Compound & Symmetry & System & measured & Functional & Remark & Result \\
\hline
MgZrSb2O8 & No. 71 & temperature: 300, grain: 20 & - & HSE06 & - & lattice thermal conductivity in its best direction at 300 K by the Boltzmann equation in HSE06 26.62 W/(m K); mean lattice thermal conductivity with one isotope of each element at 300 K by the Boltzmann equation in HSE06 22.00 W/(m K); share of the heat-carrying phonons' scattering that is by four-phonon collisions at 300 K by the Boltzmann equation in HSE06 4.0 %; free path beyond which half of the heat is carried at 300 K by the Boltzmann equation in HSE06 73.2 nm; lattice thermal conductivity along a at 300 K by the Boltzmann equation in HSE06 14.93 W/(m K); lattice thermal conductivity along b at 300 K by the Boltzmann equation in HSE06 23.54 W/(m K) \\
Ni(BrO3)2 & No. 4 & temperature: 300 & - & HSE06 & without scattering by spins & lattice thermal conductivity in its best direction at 300 K by the Boltzmann equation in HSE06 1.41 W/(m K); mean lattice thermal conductivity with one isotope of each element at 300 K by the Boltzmann equation in HSE06 1.04 W/(m K); lattice thermal conductivity along a at 300 K by the Boltzmann equation in HSE06 1.40 W/(m K); lattice thermal conductivity along b at 300 K by the Boltzmann equation in HSE06 0.57 W/(m K); lattice thermal conductivity along c at 300 K by the Boltzmann equation in HSE06 1.13 W/(m K) \\
LiLu2AgMg8S12 & C2 & temperature: 300 & - & HSE06 & - & lattice thermal conductivity in its best direction at 300 K by the Boltzmann equation in HSE06 1.40 W/(m K); mean lattice thermal conductivity with one isotope of each element at 300 K by the Boltzmann equation in HSE06 1.33 W/(m K); share of the heat-carrying phonons' scattering that is by four-phonon collisions at 300 K by the Boltzmann equation in HSE06 15.0 %; free path beyond which half of the heat is carried at 300 K by the Boltzmann equation in HSE06 17.1 nm; lattice thermal conductivity along a at 300 K by the Boltzmann equation in HSE06 1.40 W/(m K); lattice thermal conductivity along b at 300 K by the Boltzmann equation in HSE06 1.23 W/(m K) \\
Al2SiO5 & No. 15 & temperature: 300 & Al2SiO5 (sillimanite, Pnma): thermal conductivity 9.08 W/(m K) (298 K, natural) & HSE06 & - & lattice thermal conductivity in its best direction at 300 K by the Boltzmann equation in HSE06 54.13 W/(m K); mean lattice thermal conductivity with one isotope of each element at 300 K by the Boltzmann equation in HSE06 42.51 W/(m K); share of the heat-carrying phonons' scattering that is by four-phonon collisions at 300 K by the Boltzmann equation in HSE06 2.4 %; free path beyond which half of the heat is carried at 300 K by the Boltzmann equation in HSE06 92.7 nm; lattice thermal conductivity along a at 300 K by the Boltzmann equation in HSE06 40.11 W/(m K); lattice thermal conductivity along b at 300 K by the Boltzmann equation in HSE06 33.35 W/(m K) \\
InVO4 & No. 11 & temperature: 300 & - & HSE06 & - & lattice thermal conductivity in its best direction at 300 K by the Boltzmann equation in HSE06 9.25 W/(m K); mean lattice thermal conductivity with one isotope of each element at 300 K by the Boltzmann equation in HSE06 6.10 W/(m K); share of the heat-carrying phonons' scattering that is by four-phonon collisions at 300 K by the Boltzmann equation in HSE06 7.6 %; free path beyond which half of the heat is carried at 300 K by the Boltzmann equation in HSE06 19.1 nm; lattice thermal conductivity along a at 300 K by the Boltzmann equation in HSE06 5.07 W/(m K); lattice thermal conductivity along b at 300 K by the Boltzmann equation in HSE06 9.25 W/(m K) \\
CoCr(BO3)2 & No. 148 & temperature: 300 & - & HSE06 & without scattering by spins & lattice thermal conductivity in its best direction at 300 K by the Boltzmann equation in HSE06 54.13 W/(m K); mean lattice thermal conductivity with one isotope of each element at 300 K by the Boltzmann equation in HSE06 52.34 W/(m K); lattice thermal conductivity along a at 300 K by the Boltzmann equation in HSE06 54.13 W/(m K); lattice thermal conductivity along b at 300 K by the Boltzmann equation in HSE06 54.13 W/(m K); lattice thermal conductivity along c at 300 K by the Boltzmann equation in HSE06 46.42 W/(m K) \\
BaSnIr2O6 & No. 176 & temperature: 300 & - & HSE06 & - & lattice thermal conductivity in its best direction at 300 K by the Boltzmann equation in HSE06 23.87 W/(m K); mean lattice thermal conductivity with one isotope of each element at 300 K by the Boltzmann equation in HSE06 18.02 W/(m K); share of the heat-carrying phonons' scattering that is by four-phonon collisions at 300 K by the Boltzmann equation in HSE06 3.8 %; free path beyond which half of the heat is carried at 300 K by the Boltzmann equation in HSE06 58.6 nm; lattice thermal conductivity along a at 300 K by the Boltzmann equation in HSE06 23.87 W/(m K); lattice thermal conductivity along b at 300 K by the Boltzmann equation in HSE06 23.87 W/(m K) \\
Na4Cu6O5 & No. 159 & temperature: 300 & - & HSE06 & - & lattice thermal conductivity in its best direction at 300 K by the Boltzmann equation in HSE06 1.00 W/(m K); mean lattice thermal conductivity with one isotope of each element at 300 K by the Boltzmann equation in HSE06 0.94 W/(m K); share of the heat-carrying phonons' scattering that is by four-phonon collisions at 300 K by the Boltzmann equation in HSE06 15.5 %; free path beyond which half of the heat is carried at 300 K by the Boltzmann equation in HSE06 11.8 nm; lattice thermal conductivity along a at 300 K by the Boltzmann equation in HSE06 0.91 W/(m K); lattice thermal conductivity along b at 300 K by the Boltzmann equation in HSE06 0.91 W/(m K) \\
CuIn4Se6 & No. 1 & temperature: 300 & - & HSE06 & - & lattice thermal conductivity in its best direction at 300 K by the Boltzmann equation in HSE06 0.79 W/(m K); mean lattice thermal conductivity with one isotope of each element at 300 K by the Boltzmann equation in HSE06 0.69 W/(m K); share of the heat-carrying phonons' scattering that is by four-phonon collisions at 300 K by the Boltzmann equation in HSE06 16.3 %; free path beyond which half of the heat is carried at 300 K by the Boltzmann equation in HSE06 71.0 nm; lattice thermal conductivity along a at 300 K by the Boltzmann equation in HSE06 0.68 W/(m K); lattice thermal conductivity along b at 300 K by the Boltzmann equation in HSE06 0.78 W/(m K) \\
delafossite CuFeO2 & No. 166 & temperature: 300 & thermal conductivity 8.6 W/(m K) (301 K) & HSE06 & without scattering by spins & lattice thermal conductivity in its best direction at 300 K by the Boltzmann equation in HSE06 36.00 W/(m K); mean lattice thermal conductivity with one isotope of each element at 300 K by the Boltzmann equation in HSE06 24.26 W/(m K); lattice thermal conductivity along a at 300 K by the Boltzmann equation in HSE06 17.89 W/(m K); lattice thermal conductivity along b at 300 K by the Boltzmann equation in HSE06 17.89 W/(m K); lattice thermal conductivity along c at 300 K by the Boltzmann equation in HSE06 36.00 W/(m K) \\
Nb2O5 & No. 12 & - & - & HSE06 & - & lattice thermal conductivity in its best direction at 300 K by the Boltzmann equation in HSE06 4.23 W/(m K) \\
Ra2TiO4 & No. 14 & temperature: 300 & - & HSE06 & - & lattice thermal conductivity in its best direction at 300 K by the Boltzmann equation in HSE06 1.06 W/(m K); mean lattice thermal conductivity with one isotope of each element at 300 K by the Boltzmann equation in HSE06 0.87 W/(m K); share of the heat-carrying phonons' scattering that is by four-phonon collisions at 300 K by the Boltzmann equation in HSE06 18.5 %; free path beyond which half of the heat is carried at 300 K by the Boltzmann equation in HSE06 9.7 nm; lattice thermal conductivity along a at 300 K by the Boltzmann equation in HSE06 0.80 W/(m K); lattice thermal conductivity along b at 300 K by the Boltzmann equation in HSE06 1.06 W/(m K) \\
KYMg4Se4S2 & No. 164 & temperature: 300 & - & HSE06 & - & lattice thermal conductivity in its best direction at 300 K by the Boltzmann equation in HSE06 9.28 W/(m K); mean lattice thermal conductivity with one isotope of each element at 300 K by the Boltzmann equation in HSE06 7.21 W/(m K); share of the heat-carrying phonons' scattering that is by four-phonon collisions at 300 K by the Boltzmann equation in HSE06 13.0 %; free path beyond which half of the heat is carried at 300 K by the Boltzmann equation in HSE06 28.8 nm; lattice thermal conductivity along a at 300 K by the Boltzmann equation in HSE06 9.28 W/(m K); lattice thermal conductivity along b at 300 K by the Boltzmann equation in HSE06 9.28 W/(m K) \\
Al4GeO8 & P-4m2 & temperature: 300 & - & HSE06 & - & lattice thermal conductivity in its best direction at 300 K by the Boltzmann equation in HSE06 34.51 W/(m K); mean lattice thermal conductivity with one isotope of each element at 300 K by the Boltzmann equation in HSE06 34.17 W/(m K); share of the heat-carrying phonons' scattering that is by four-phonon collisions at 300 K by the Boltzmann equation in HSE06 1.8 %; free path beyond which half of the heat is carried at 300 K by the Boltzmann equation in HSE06 133.6 nm; lattice thermal conductivity along a at 300 K by the Boltzmann equation in HSE06 34.51 W/(m K); lattice thermal conductivity along b at 300 K by the Boltzmann equation in HSE06 34.51 W/(m K) \\
SmBiAl2Mo2O12 & No. 4 & temperature: 300 & - & HSE06 & - & lattice thermal conductivity in its best direction at 300 K by the Boltzmann equation in HSE06 2.68 W/(m K); mean lattice thermal conductivity with one isotope of each element at 300 K by the Boltzmann equation in HSE06 2.34 W/(m K); share of the heat-carrying phonons' scattering that is by four-phonon collisions at 300 K by the Boltzmann equation in HSE06 12.1 %; free path beyond which half of the heat is carried at 300 K by the Boltzmann equation in HSE06 11.1 nm; lattice thermal conductivity along a at 300 K by the Boltzmann equation in HSE06 2.55 W/(m K); lattice thermal conductivity along b at 300 K by the Boltzmann equation in HSE06 2.68 W/(m K) \\
MgCoAlO4 & No. 91 & temperature: 300 & - & HSE06 & - & lattice thermal conductivity in its best direction at 300 K by the Boltzmann equation in HSE06 46.61 W/(m K); mean lattice thermal conductivity with one isotope of each element at 300 K by the Boltzmann equation in HSE06 45.08 W/(m K); share of the heat-carrying phonons' scattering that is by four-phonon collisions at 300 K by the Boltzmann equation in HSE06 1.5 %; free path beyond which half of the heat is carried at 300 K by the Boltzmann equation in HSE06 180.2 nm; lattice thermal conductivity along a at 300 K by the Boltzmann equation in HSE06 43.64 W/(m K); lattice thermal conductivity along b at 300 K by the Boltzmann equation in HSE06 43.64 W/(m K) \\
CuBeO2 & No. 131 & temperature: 300 & - & HSE06 & without scattering by spins & lattice thermal conductivity in its best direction at 300 K by the Boltzmann equation in HSE06 84.16 W/(m K); mean lattice thermal conductivity with one isotope of each element at 300 K by the Boltzmann equation in HSE06 74.33 W/(m K); lattice thermal conductivity along a at 300 K by the Boltzmann equation in HSE06 84.16 W/(m K); lattice thermal conductivity along b at 300 K by the Boltzmann equation in HSE06 84.16 W/(m K); lattice thermal conductivity along c at 300 K by the Boltzmann equation in HSE06 43.98 W/(m K) \\
GaSi3C3N & No. 6 & - & - & HSE06 & - & lattice thermal conductivity in its best direction at 300 K by the Boltzmann equation in HSE06 199.63 W/(m K) \\
ZrSn3O8 & No. 47 & temperature: 300 & - & HSE06 & - & lattice thermal conductivity in its best direction at 300 K by the Boltzmann equation in HSE06 44.51 W/(m K); mean lattice thermal conductivity with one isotope of each element at 300 K by the Boltzmann equation in HSE06 34.55 W/(m K); share of the heat-carrying phonons' scattering that is by four-phonon collisions at 300 K by the Boltzmann equation in HSE06 4.0 %; free path beyond which half of the heat is carried at 300 K by the Boltzmann equation in HSE06 69.5 nm; lattice thermal conductivity along a at 300 K by the Boltzmann equation in HSE06 28.04 W/(m K); lattice thermal conductivity along b at 300 K by the Boltzmann equation in HSE06 27.27 W/(m K) \\
CaBi3Ge3Sb5O24 & P3 & temperature: 300 & - & HSE06 & - & lattice thermal conductivity in its best direction at 300 K by the Boltzmann equation in HSE06 5.22 W/(m K); mean lattice thermal conductivity with one isotope of each element at 300 K by the Boltzmann equation in HSE06 4.24 W/(m K); share of the heat-carrying phonons' scattering that is by four-phonon collisions at 300 K by the Boltzmann equation in HSE06 6.7 %; free path beyond which half of the heat is carried at 300 K by the Boltzmann equation in HSE06 24.5 nm; lattice thermal conductivity along a at 300 K by the Boltzmann equation in HSE06 5.22 W/(m K); lattice thermal conductivity along b at 300 K by the Boltzmann equation in HSE06 5.22 W/(m K) \\
Mg4V2O9 & No. 165 & - & - & HSE06 & - & lattice thermal conductivity in its best direction at 300 K by the Boltzmann equation in HSE06 5.42 W/(m K) \\
Be2B2O5 & P21 & temperature: 300 & - & HSE06 & - & lattice thermal conductivity in its best direction at 300 K by the Boltzmann equation in HSE06 104.19 W/(m K); mean lattice thermal conductivity with one isotope of each element at 300 K by the Boltzmann equation in HSE06 78.93 W/(m K); share of the heat-carrying phonons' scattering that is by four-phonon collisions at 300 K by the Boltzmann equation in HSE06 2.1 %; free path beyond which half of the heat is carried at 300 K by the Boltzmann equation in HSE06 153.0 nm; lattice thermal conductivity along a at 300 K by the Boltzmann equation in HSE06 65.74 W/(m K); lattice thermal conductivity along b at 300 K by the Boltzmann equation in HSE06 104.19 W/(m K) \\
NdLuSc2O6 & No. 73 & - & - & HSE06 & - & lattice thermal conductivity in its best direction at 300 K by the Boltzmann equation in HSE06 3.26 W/(m K) \\
BiNiO3 & No. 2 & temperature: 300 & - & HSE06 & without scattering by spins & lattice thermal conductivity in its best direction at 300 K by the Boltzmann equation in HSE06 3.02 W/(m K); mean lattice thermal conductivity with one isotope of each element at 300 K by the Boltzmann equation in HSE06 2.39 W/(m K); lattice thermal conductivity along a at 300 K by the Boltzmann equation in HSE06 2.80 W/(m K); lattice thermal conductivity along b at 300 K by the Boltzmann equation in HSE06 2.11 W/(m K); lattice thermal conductivity along c at 300 K by the Boltzmann equation in HSE06 2.23 W/(m K) \\
ZnGa4P4S & No. 160 & temperature: 300 & - & HSE06 & - & lattice thermal conductivity in its best direction at 300 K by the Boltzmann equation in HSE06 39.60 W/(m K); mean lattice thermal conductivity with one isotope of each element at 300 K by the Boltzmann equation in HSE06 38.99 W/(m K); share of the heat-carrying phonons' scattering that is by four-phonon collisions at 300 K by the Boltzmann equation in HSE06 10.9 %; free path beyond which half of the heat is carried at 300 K by the Boltzmann equation in HSE06 529.7 nm; lattice thermal conductivity along a at 300 K by the Boltzmann equation in HSE06 39.60 W/(m K); lattice thermal conductivity along b at 300 K by the Boltzmann equation in HSE06 39.60 W/(m K) \\
LiLuPt3Be13 & No. 156 & temperature: 300 & - & HSE06 & - & lattice thermal conductivity in its best direction at 300 K by the Boltzmann equation in HSE06 6.46 W/(m K); mean lattice thermal conductivity with one isotope of each element at 300 K by the Boltzmann equation in HSE06 5.65 W/(m K); share of the heat-carrying phonons' scattering that is by four-phonon collisions at 300 K by the Boltzmann equation in HSE06 5.8 %; free path beyond which half of the heat is carried at 300 K by the Boltzmann equation in HSE06 47.8 nm; lattice thermal conductivity along a at 300 K by the Boltzmann equation in HSE06 6.46 W/(m K); lattice thermal conductivity along b at 300 K by the Boltzmann equation in HSE06 6.46 W/(m K) \\
Pm2GeO5 & No. 14 & temperature: 300 & - & HSE06 & - & lattice thermal conductivity in its best direction at 300 K by the Boltzmann equation in HSE06 2.52 W/(m K); mean lattice thermal conductivity with one isotope of each element at 300 K by the Boltzmann equation in HSE06 2.17 W/(m K); share of the heat-carrying phonons' scattering that is by four-phonon collisions at 300 K by the Boltzmann equation in HSE06 7.3 %; free path beyond which half of the heat is carried at 300 K by the Boltzmann equation in HSE06 14.6 nm; lattice thermal conductivity along a at 300 K by the Boltzmann equation in HSE06 1.82 W/(m K); lattice thermal conductivity along b at 300 K by the Boltzmann equation in HSE06 2.31 W/(m K) \\
Gd2S3-type Y2O3 & - & - & - & HSE06 & - & lattice thermal conductivity in its best direction at 300 K by the Boltzmann equation in HSE06 4.28 W/(m K) \\